DFT results

| formula | space group | measured | functional | remark | result |
|---|---|---|---|---|---|
| Bi2Ti4O11 | C2/m | - | r2SCAN | has imaginary modes | optical dielectric constant 6.17; optical refractive index 2.48; Δn 0.198; normal-incidence reflectance below the band gap 0.181; electronic contribution to the polarizability 31.3 Å³ per formula unit; ωLO,max 967 cm^-1 |
| C18H20MnN4O8 | P-1 | - | r2SCAN+rVV10 and HSE06 | - | optical dielectric constant 2.75; optical refractive index 1.66; Δn 0.318; normal-incidence reflectance below the band gap 0.061; electronic contribution to the polarizability 40.8 Å³ per formula unit; ωLO,max 3423 cm^-1 |
| CaO₂ | C2/c | CaO2 (tetragonal, I4/mmm): refractive index 1.895 (at 589 nm) | r2SCAN | - | optical dielectric constant 3.20; ε_ion 5.76; optical refractive index 1.79; Δn 0.170; normal-incidence reflectance below the band gap 0.080; electronic contribution to the polarizability 3.73 Å³ per formula unit |
| Ba₂Mo₃O₁₀ | C2/m | - | HSE06 | - | optical dielectric constant 5.70; optical refractive index 2.39; Δn 0.360; normal-incidence reflectance below the band gap 0.168; electronic contribution to the polarizability 29.7 Å³ per formula unit |
| AuLa₃Se₇Si | P6₃ | - | HSE06 | - | optical dielectric constant 7.51; optical refractive index 2.74; Δn 0.067; normal-incidence reflectance below the band gap 0.217; electronic contribution to the polarizability 50.3 Å³ per formula unit |
| NaO₈Rb₃W₂ | P3̄m1 | - | HSE06 | - | optical dielectric constant 2.55; optical refractive index 1.60; Δn 0.033; normal-incidence reflectance below the band gap 0.053; electronic contribution to the polarizability 21.0 Å³ per formula unit |
| AgO₃Te | P2₁/m | - | r2SCAN | - | optical dielectric constant 5.05; ε_ion 19.8; optical refractive index 2.25; Δn 0.135; normal-incidence reflectance below the band gap 0.148; electronic contribution to the polarizability 9.48 Å³ per formula unit |
| AgGaGeS₄ | I4̄ | - | r2SCAN | - | optical dielectric constant 5.75; ε_ion 2.80; optical refractive index 2.40; Δn 0.001; normal-incidence reflectance below the band gap 0.169; electronic contribution to the polarizability 23.3 Å³ per formula unit |
| BBiCaS₄ | C2/m | - | HSE06 | - | optical dielectric constant 5.77; optical refractive index 2.40; Δn 0.541; normal-incidence reflectance below the band gap 0.170; electronic contribution to the polarizability 23.6 Å³ per formula unit |
| CuDyS₂ | Pnma | - | r2SCAN | - | optical dielectric constant 7.21; ε_ion 7.55; optical refractive index 2.69; Δn 0.180; normal-incidence reflectance below the band gap 0.209; electronic contribution to the polarizability 13.3 Å³ per formula unit |
| FeSO3 | Pnma | - | HSE06 | - | optical dielectric constant 3.49; optical refractive index 1.87; Δn 0.130; normal-incidence reflectance below the band gap 0.092; electronic contribution to the polarizability 6.13 Å³ per formula unit |
| CuFeLa₂O₆ | P2₁/c | - | HSE06 | - | optical dielectric constant 8.17; optical refractive index 2.86; Δn 0.065; normal-incidence reflectance below the band gap 0.232; electronic contribution to the polarizability 19.9 Å³ per formula unit |
| AgK₂P | Cmcm | - | r2SCAN and r2SCAN+rVV10 | - | optical dielectric constant 5.96; ε_ion 4.20; optical refractive index 2.44; Δn 0.593; normal-incidence reflectance below the band gap 0.175; electronic contribution to the polarizability 16.3 Å³ per formula unit |
| LaO₄Ta | P2/c | LaO4Ta (monoclinic P21/c): electronic permittivity 4.63 (ceramic, 300 K, infrared reflectivity fit) | r2SCAN | - | optical dielectric constant 4.34; ε_ion 12.3; optical refractive index 2.08; Δn 0.115; normal-incidence reflectance below the band gap 0.123; electronic contribution to the polarizability 10.4 Å³ per formula unit |
| AuCs₃Ge₄ | Pmmn | - | HSE06 | - | optical dielectric constant 7.42; optical refractive index 2.72; Δn 1.088; normal-incidence reflectance below the band gap 0.214; electronic contribution to the polarizability 47.9 Å³ per formula unit |
| Ba4OF6 | P42/nmc | - | HSE06 | - | optical dielectric constant 2.33; optical refractive index 1.53; Δn 0.015; normal-incidence reflectance below the band gap 0.044; electronic contribution to the polarizability 17.4 Å³ per formula unit |
| Bi₆GeTe₁₀ | R3̄m | - | r2SCAN and r2SCAN+rVV10 | - | optical dielectric constant 26.3; optical refractive index 5.13; Δn 1.017; normal-incidence reflectance below the band gap 0.454; electronic contribution to the polarizability 123 Å³ per formula unit; ωLO,max 152 cm^-1 |
| Co2V2O7 | P21/c | - | r2SCAN+U and HSE06 | - | optical dielectric constant 4.48; ε_ion 4.83; optical refractive index 2.12; Δn 0.129; normal-incidence reflectance below the band gap 0.128; electronic contribution to the polarizability 16.5 Å³ per formula unit |
| Ta2Co2GaSb | I-42d | - | HSE06 | - | optical dielectric constant 18.0; optical refractive index 4.24; Δn 0.005; normal-incidence reflectance below the band gap 0.383; electronic contribution to the polarizability 19.8 Å³ per formula unit |
| monoclinic AgCNS | - | - | r2SCAN | - | optical dielectric constant 4.41; ε_ion 6.44; optical refractive index 2.10; Δn 0.385; normal-incidence reflectance below the band gap 0.126; electronic contribution to the polarizability 9.08 Å³ per formula unit |
| CaO₄Rh₂ | Pnma | - | HSE06 | - | optical dielectric constant 6.18; optical refractive index 2.49; Δn 0.196; normal-incidence reflectance below the band gap 0.182; electronic contribution to the polarizability 11.5 Å³ per formula unit |
| Ba₂InMoO₆ | I4/mmm | - | r2SCAN+U and HSE06 | - | optical dielectric constant 4.60; ε_ion 21.8; optical refractive index 2.14; Δn 0.016; normal-incidence reflectance below the band gap 0.132; electronic contribution to the polarizability 18.4 Å³ per formula unit |
| CaF₅Zn | C2/c | - | HSE06 | - | optical dielectric constant 3.32; optical refractive index 1.82; Δn 0.336; normal-incidence reflectance below the band gap 0.085; electronic contribution to the polarizability 10.4 Å³ per formula unit |
| KZnAs | P-6m2 | - | HSE06 | - | optical dielectric constant 7.46; optical refractive index 2.73; Δn 0.995; normal-incidence reflectance below the band gap 0.215; electronic contribution to the polarizability 12.6 Å³ per formula unit |